alpha-Ti3C2Si, ε_[1-100] = +0.5%, uniaxial by r2SCAN => average Poisson strain -0.100 %
ordered Ta0.2Nb0.8N (space group Amm2), (001) in-plane biaxial strain of -1.6% by PBEsol => electronic density of states near the Fermi level (within about 0.2 eV) 0.110 states/eV per atom, E_strain 13.16 meV per atom, average of the two in-plane principal stresses (tension taken as positive) -12.71 GPa
La2RuAlO6 (space group P4/mmm) by LAK => electronic density of states near the Fermi level (within about 0.2 eV) 0.250 states/eV per atom
Ta5NbN3 (space group Cm), (001) in-plane biaxial strain of -1% by PET-MAD-S 1.6 (machine-learned potential) => E_strain 2.252 meV per atom, average of the two in-plane principal stresses (tension taken as positive) -2.801 GPa
Ru5Rh (space group Pmm2), biaxially strained by +2% in the (001) plane, cell otherwise fixed by PBE => avg. NN distance rNN 2.686 Å, shortest Ru nearest-neighbour distance 2.670 Å, longest center-to-vertex distance in the Ru coordination polyhedron 2.777 Å
ordered Si0.6Ge0.4 (space group R-3m) by rVV10 => electronic density of states near the Fermi level (within about 0.2 eV) 0.429 states/eV per atom
niobium phosphide (space group I4_1md) by PBEsol (remark: without LO-TO splitting) => highest Γ-point phonon frequency 394 cm⁻¹ [experiment: highest zone-centre phonon 391 cm⁻¹ (single crystal, Raman at room temperature)]
Cu2NiSn (space group Cmcm), biaxially strained by +1% in the (001) plane, cell otherwise fixed by PET-OMat-S (machine-learned potential) => E_strain 2.172 meV per atom, average of the two in-plane principal stresses (tension taken as positive) 2.438 GPa
InGaS2 (space group P-6m2) by PBE+D3(BJ) => mean atomic volume 24 Å³ per atom
AgNiF4 (space group Cmmm) by r2SCAN (remark: doubtful: it includes the strain energy of another functional's geometry) => ΔEf -1.7 eV per atom
Hf3Zr4Sn (space group Pmm2) by MACE-MPA-0 (machine-learned potential) (remark: without LO-TO splitting) => highest Γ-point phonon frequency 123 cm⁻¹
CoMn (space group R-3m) by PBE (remark: doubtful) => electronic density of states near the Fermi level (within about 0.2 eV) 1.642 states/eV per atom, average vF 3.182 10⁵ m/s